| Crystal | Symmetry | System | Functional | Remark | Result | experiment |
|---|---|---|---|---|---|---|
| Li3Al2GaO6 | C2/m | (010) surface, 12.8 Å film | HSE06@PBE | - | EA 2.12 eV | - |
| MoTa2CN2 | Amm2 | - | DFT (PBEsol) | without LO-TO splitting | highest optical phonon frequency at Γ 765 1/cm | - |
| ZrNI | R-3m | sheet, 2 layers | PBE+D3(BJ) | - | EA 4.36 eV | - |
| SnCuMg(110) | F-43m | 4.4 Å slab | DFT-LDA | doubtful | DOS within ~0.2 eV of EF 0.499 states/eV per atom | - |
| SnGe2Se2Te | P3m1 | - | DFT (PBE) | - | enthalpy of formation -0.24 eV/atom | - |
| PbSnSi3CGe4(010) | Cm | 7.8 Å slab | r2SCAN meta-GGA | - | WF 4.35 eV | - |
| V2Tl4O7(10-10) | P-3m1 | 10.5 Å slab | r2SCAN meta-GGA | - | EA 2.99 eV | - |
| Ti2SiGe(100) | C2/m | 4.3 Å slab | DFT (PBEsol) | - | DOS within ~0.2 eV of EF 0.544 states/eV per atom | - |
| ZrHfO4 | Cmmm | neutral Va_Hf, 24-atom supercell, elemental reference states | DFT (PBE) | doubtful | energy of formation 16.92 eV | - |
| α-AlH3(11-20) | - | 4.4 Å slab | DFT (PBE) | doubtful: it includes the strain energy of another functional's geometry | surface energy γ 0.54 J m-2 | - |
| Sb3GaSe4Te2 | Cm | sheet, 1 layer | r²SCAN+D3(BJ) | doubtful | EA 4.54 eV | - |
| α-GaAgO2 | - | neutral O_i, 28-atom simulation cell | HSE06@PBE | - | theoretical largest Eg near the Fermi energy 1.325 eV; theoretical gap between the highest occupied and lowest unoccupied levels 1.325 eV; net spin magnetisation per cell 1.998 μ_B; maximum local spin moment 0.418 μ_B | undoped GaAgO2 (R-3m): optical gap = 2.38 eV (optical onset) |